AgInTe2 (silver indium ditelluride) (Pna21) by SevenNet-l3i5 (machine-learned potential) -> enthalpy of formation -0.30 eV/atom; vs observed: AgInTe2 (I-42d): formation enthalpy -115.1 kJ/mol (powder, 298 K, solid-state EMF at 420-489 K)